Q: What does DFT (r2SCAN) give for wurtzite AlSb (P63mc)?
A: The average volume per atom is 29.5 Å^3/atom.
When AlSb (F-43m) is measured, the volume is 28.86 Å³/atom (diffraction).

Task: estimate the DFT-PBEsol result for InTe (#58).
Answer: average volume per atom 30.0 Å^3/atom
Experimentally, InTe (Fm-3m) has a volume of 29.22 Å³/atom (diffraction).

Q: What does DFT (r2SCAN) give for Heusler MnNi2Ge (Fm-3m)?
A: The average volume per atom is 12.0 Å^3/atom.

Task: estimate the MACE-MPA-0 (machine-learned potential) result for Zr2CN (#12) (uniaxially strained by -1.6% along [010]).
Answer: average volume per atom 12.6 Å^3/atom

Q: What does CHGNet 0.3.0 (machine-learned potential) give for 3C-SiC (F-43m) (-1% biaxial strain in the (111) plane)?
A: The average volume per atom is 10.4 Å^3/atom.
In the lab, unstrained SiC (F-43m) shows a volume of 10.35 Å³/atom (diffraction).

Task: estimate the DFT-PBEsol result for ZnSiO3 (#155) (+1% equibiaxial strain in (0001)).
Answer: average volume per atom 9.0 Å^3/atom
In the lab, unstrained ZnSiO3 (C2/c) shows a volume of 11.05 Å³/atom (diffraction).

Q: What does DFT-PBEsol give for Pd2CoFeB2 (#42)?
A: The average volume per atom is 10.2 Å^3/atom.

Q: What does DFT (LDA) give for ordered Ta0.75Nb0.25C (#47)?
A: The average volume per atom is 10.8 Å^3/atom.

Task: estimate the DFT (r2SCAN) result for TiTaRu2 (P4/mmm).
Answer: average volume per atom 15.1 Å^3/atom

Q: What does SevenNet-0 (machine-learned potential) give for Hf2ScKO6 (#123)?
A: The average volume per atom is 13.5 Å^3/atom.

Task: estimate the DFT-PBEsol result for HfTa2Nb2N5 (I4mm) (-1.6% biaxial strain in the (001) plane).
Answer: average volume per atom 10.4 Å^3/atom

Task: estimate the PBE+U result for Na11Ag3Fe2O9 (P3).
Answer: average volume per atom 17.4 Å^3/atom

Q: What does DFT-PBEsol give for TiSi3O8 (R3m) (-4.5% uniaxial strain along [1-100])?
A: The average volume per atom is 18.5 Å^3/atom.

Q: What does DFT-PBEsol give for Zn4SSe3 (P4/mmm)?
A: The average volume per atom is 17.7 Å^3/atom.

Q: What does DFT-PBE give for HfSi2CGe2 (#156)?
A: The average volume per atom is 16.7 Å^3/atom.

Task: estimate the DFT (LDA) result for Ga4Mn (#229).
Answer: average volume per atom 16.4 Å^3/atom

Q: What does DFT (LDA) give for Y2MgTe4 (#187)?
A: The average volume per atom is 37.8 Å^3/atom.

Q: What does DFT-PBEsol give for HfTi2SrO6 (#155)?
A: The average volume per atom is 11.4 Å^3/atom.

Q: What does PBE+D4 give for ordered Cd0.25Zn0.75S (#38)?
A: The average volume per atom is 22.1 Å^3/atom.

Q: What does PET-MAD-S 1.6 (machine-learned potential) give for AlGa3O6 (Cm)?
A: The average volume per atom is 10.2 Å^3/atom.

Q: What does DFT-PBEsol give for rock-salt SrTe (-1.5% equibiaxial strain in (001))?
A: The average volume per atom is 35.2 Å^3/atom.

Task: estimate the DFT (LDA) result for PbBr2 (P-3m1).
Answer: average volume per atom 32.5 Å^3/atom
As measured, PbBr2 (Pnma) has a volume of 30.32 Å³/atom (diffraction).

Q: What does DFT (r2SCAN) give for InCdS2Br (#12)?
A: The average volume per atom is 24.4 Å^3/atom.

Q: What does DFT-PBEsol give for LiCo2GaO4 (C2/m) (at 4 GPa)?
A: The average volume per atom is 9.1 Å^3/atom.

Task: estimate the MACE-MPA-0 (machine-learned potential) result for Fe3TiO6 (#146).
Answer: average volume per atom 10.8 Å^3/atom

Task: estimate the PET-OMat-S (machine-learned potential) result for Zr2InAlN4 (#65).
Answer: average volume per atom 11.8 Å^3/atom

Task: estimate the PET-OMAD-S (machine-learned potential) result for Cd4ZnO5 (R-3m) (+1.6% biaxial strain in the (0001) plane).
Answer: average volume per atom 12.5 Å^3/atom

Q: What does MACE-MPA-0+D3(BJ) (machine-learned potential) give for Ti3CaBa2O9 (#38) (+1.5% equibiaxial strain in (001))?
A: The average volume per atom is 12.8 Å^3/atom.

Task: estimate the DFT-PBE result for Cu3MgO4 (#215) (P = 12 GPa).
Answer: average volume per atom 10.9 Å^3/atom

Q: What does DFT-PBE give for Cu (Fm-3m)?
A: The average volume per atom is 12.0 Å^3/atom.
As measured, it has a volume of 11.83 Å³/atom (diffraction).

Q: What does rev-vdW-DF2 give for ReNbS4 (#187) (P = 2 GPa)?
A: The average volume per atom is 17.7 Å^3/atom.

Q: What does PET-OMAD-S (machine-learned potential) give for Pb3Sr (#221) (+3% equibiaxial strain in (111))?
A: The average volume per atom is 31.4 Å^3/atom.
When unstrained Pb3Sr (P4/mmm) is measured, the volume is 30.84 Å³/atom (diffraction).